Computed values

ordered Mg0.5Cd0.5Ga2O4 [F-43m] / GGA-PBEsol / static dielectric constant κ: 10.8
Co6TaTi [P4/mmm], +2.25% shear strain between [110] and [001] / PET-OMat-S (machine-learned potential) / strain energy per atom: 2.958 meV atom⁻¹ / σ_shear: 3.563 GPa
NbW [Pm-3m], at 4 GPa / GGA-PBEsol / volume per atom: 16.2 Å3/atom
Cr2Cu3Ag8O10 [Cm] / PBE+U / magnetization M: 0.32 μB per atom
Zr2HfS6, free-standing 2D crystal, +3% uniaxial strain in its plane, at right angles to a shortest lattice vector, other dimensions held / DFT-LDA / IP: 6.54 eV
ordered Sn0.25Si0.25Ge0.5 [P3m1], +3% biaxial strain in the (0001) plane / GFN1-xTB (tight binding) / lowest Γ-point phonon frequency excluding acoustic modes (imaginary reported as negative): 44.86 cm⁻¹
In2Se [Pn-3m] / SevenNet-0 (machine-learned potential) / volume per atom: 58.2 Å3/atom
cubic NbLiO3 / GW (G0W0 from PBE) / calculated E_gap: 2.65 eV [experiment: NbLiO3 (R3c): optical gap = 3.95 eV (taking the gap as indirect, at an unstated temperature, by optical absorption, on a near-stoichiometric single crystal)]
ordered Ge0.75Si0.25 [P-6m2] / PBE0 / calculated E_gap: 1.42 eV
ordered RbCuSe0.5Te0.5 [P4mm] / r2SCAN meta-GGA / direction-averaged hole mass mh (harmonic mean): 0.708 m_0
NbTiPb2O6 [P4/mmm] / GGA-PBEsol / magnetization M: 0.00 μB per atom
HfVO4 [P21212] / r2SCAN meta-GGA / mass per unit volume: 7.412 g/cm^3 / mean nearest-neighbour (NN) spacing: 1.923 Å / unit-cell edge length a: 4.660 Å / unit-cell edge length b: 5.063 Å / length of lattice vector c: 5.572 Å / average V-site bond length (6 nearest neighbors): 1.958 Å
In4Cu7Ni [P-3m1], at 4 GPa / r2SCAN meta-GGA / (V − V0)/V0: -3.026 %
rocksalt NbC / r2SCAN meta-GGA / average DOS within approximately ±0.2 eV of the Fermi level: 0.363 states/eV per atom / Fermi velocity averaged over the Fermi surface: 8.250 10⁵ m/s / GH: 203.8 GPa / Young's modulus E in the Hill approximation: 501.8 GPa / second-order elastic constant C11: 661.3 GPa / second-order elastic constant C12: 135.7 GPa [experiment: shear modulus = 188 GPa (B1, 300 K), Young's modulus = 580 GPa, C11 = 620 GPa (rock salt, single crystal), C12 = 200 GPa (rock salt, single crystal)]
M'-YTaO4 [P2/c], +1% biaxial strain in the (010) plane / GGA-PBE / distance from Y to its farthest first-shell neighbor: 2.570 Å / strain perpendicular to the (010) plane: -1.058 %
Ge2Si [I-4m2], +1% biaxial strain in the (110) plane / GGA-PBEsol / lowest Γ-point phonon frequency excluding acoustic modes (imaginary reported as negative): 79.06 cm⁻¹